Calculations on iron(II) fluoride in Pbcn, no. 60 with r²SCAN (remark: not the ground state) yield a volume per atom of 12 Å^3/atom. Measurements on FeF2 (P42/mnm) find a volume of 12.16 Å³/atom (diffraction).
With DD-RSH-CAM, we obtain for thortveitite-type scandium pyrogermanate a theoretical largest energy gap near the Fermi level of 8.055 eV and a theoretical HOMO-LUMO gap of 8.055 eV.
With r2SCAN+D3(BJ), we obtain for Br substituting for Cl (site 6 of 6) in AlICl6 in P21 (1 in 24) an a of 6.093 Å, a b-axis length of 10.98 Å, a cell length c of 7.025 Å, an average distance from the dopant site to its nearest neighbor of 2.488 Å and a relative change in volume per atom of 0.752 %.
Calculations on ZnMg$_{4}$SSe$_{4}$ in P1, no. 1 with PET-MAD-S 1.6 (machine-learned potential) yield a formation energy from the elements of -1.4 eV per atom.
With DFT-LDA, we obtain for a neutral gallium-on-titanium antisite (Ga$_\text{Ti}$) in GaMo$_{2}$TiC$_{2}$ in P6$_{3}$/mmc, no. 194 (supercell size: 48 atoms) a DOS near E$_{F}$ (about ±0.4 eV) of 0.450 states/eV per atom.
With HISS, we obtain for AuAg2 in I4/mmm a DOS near E$_{F}$ (about ±0.4 eV) of 0.239 states/eV per atom.
With r²SCAN, we obtain for a neutral fluorine vacancy defect (Vac$_\text{F}$) (next to 1 Hg and 2 Li) in HgLi$_{2}$HF$_{6}$ in C2/m, no. 12 (supercell size: 30 atoms) a DOS near E$_{F}$ (about ±0.4 eV) of 0.182 states/eV per atom.
With SOGGA, we obtain for HfPt2Ni in P4/mmm a DOS near E$_{F}$ (about ±0.4 eV) of 0.261 states/eV per atom.
With r2SCAN+D3(BJ)-ATM, we obtain for the (010) Zn$_{2}$SrCs$_{2}$S$_{4}$ surface in C2/m, no. 12 (d$_{slab}$ = 8.1 Å) a theoretical minimum direct band gap of 2.137 eV.
With PET-MAD-S 1.6 (machine-learned potential), we obtain for Nb$_{3}$C in Pmmn, no. 59 an isotropic shear modulus μ (Hill approximation) of 86.44 GPa, a polycrystalline Young's modulus (Hill) of 224.9 GPa, a VRH Poisson's ratio of 0.301, a polycrystalline P-wave velocity of 6.218 km s⁻¹, a polycrystalline transverse sound velocity of 3.317 km s⁻¹ and a Debye temperature from elastic constants of 443.8 K.
With r2SCAN+D3(BJ), we obtain for AuClF in C2/c, no. 15 a volume per atom of 20 Å^3/atom.
Calculations on a cadmium atom occupying a niobium lattice site (Cd$_\text{Nb}$) in monoclinic aluminum niobate in C2/m, no. 12 (25% Cd doping) with HSE yield a theoretical HOMO-LUMO gap of 2.391 eV, a M$_{tot}$ per cell of 3 Bohr magnetons and a largest on-site spin moment of 1.034 Bohr magnetons.
Calculations on a (10$\bar{1}$0)-oriented film of Sn$_{3}$NiPt$_{2}$La$_{3}$ (thickness ≈ 13 Å, indices referred to the ordered cell, Y substituted for the outermost La) with HSE yield a theoretical energy gap of 0.0 eV.
With r2SCAN+D3(BJ)-ATM, we obtain for the (001) Sc$_{2}$As surface in P4/nmm, no. 129 (d$_{slab}$ = 22.3 Å) a DOS near E$_{F}$ (about ±0.2 eV) of 0.843 states/eV per atom.
Calculations on a (001) film of HfCoAl2 (about 13 Å thick (on the ordered crystal's own axes), with In for the outermost Al) with r²SCAN yield a work function φ of 3.9 eV.
Calculations on a neutral scandium-on-indium antisite (Sc$_\text{In}$) in InAu$_{3}$Sc$_{2}$ in P$\bar{3}$m1, no. 164 (supercell size: 36 atoms) with r²SCAN yield a mean radial shift ⟨Δr⟩ of the defect's first neighbours (negative if inward) of -0.051 Å and a maximum host-atom displacement Δr$_{max}$ of 0.139 Å.